the (110) Hf$_2$NbGa surface (P4/mmm, #123) (9.7 Å film) was studied in HISS, where its density of states within about 0.2 eV of the Fermi energy equals 0.927 states/eV per atom.
Within DFT (r2SCAN), the (101) Zr$_2$TiO$_6$ surface (P4$_2$/mnm, #136) (8.5 Å film) is found to have an E$_{surf}$ of 1.18 J m⁻².
Within TM, scheelite LuVO$_4$ is found to have a computed minimum direct band gap of 2.875 eV. In experiments on LuVO4 (I41/amd), the band gap is 3.76 eV (optical absorption).
the (100) KAu$_3$Sn$_3$ surface (Pmmn, #59) (11.6 Å film) was studied in hybrid DFT (HSE06) (remark: doubtful: it includes the strain energy of another functional's geometry), where its E$_{surf}$ equals 0.46 J m⁻².
Tl$_2$Cu$_2$HfSe$_4$ (C2/m, #12) was studied in DFT (LDA) (remark: doubtful: it includes the strain energy of another functional's geometry), where its enthalpy of formation equals -0.59 eV atom⁻¹.
Within DFT (r2SCAN), a film with its surfaces parallel to the (10$\bar{1}$0) planes of Sc$_3$Ru$_2$NiSn$_3$ (about 13 Å thick (on the ordered crystal's own axes), with Ti for the outermost Sc) is found to have a density of states within about 0.2 eV of the Fermi energy of 0.605 states/eV per atom.
The (100) surface of Sr2CuCrO3S (P4/nmm) (3.9 Å film) was studied in DFT (r2SCAN), where its magnetic moment per atom equals 0.38 μB per atom.
A bromine-for-selenium substitution (site 3 of 3) in Ti$_5$Se$_8$ (C2/m, #12) (1 in 16) was studied in GFN1-xTB (tight binding) (remark: doubtful: it relaxed to a cell whose proportions differ from the given one's by over 8%), where its density of states within about 0.4 eV of the Fermi energy equals 2.541 states/eV per atom.
A lithium-for-cobalt substitution in TiCo (Pm$\bar{3}$m, #221) (1 in 16) was studied in PBEsol+DMFT, where its largest long-lived d-shell local moment in the paramagnetic state equals 0.458 μB and its max. d-shell μ$_{inst}$ equals 1.635 μB.
InAuAs$_2$ (P$\bar{1}$, #2) was studied in DFT (PBEsol), where its density of states within about 0.4 eV of the Fermi energy equals 0.244 states/eV per atom.
Within MS1, Zr$_{10}$AlSnSb$_4$ (C2, #5) is found to have a density of states within about 0.4 eV of the Fermi energy of 0.696 states/eV per atom.
Ba$_2$ZnNAs (P2$_1$/m, #11) was studied in DFT (PBEsol), where its mean atomic volume equals 25.2 Å³/atom.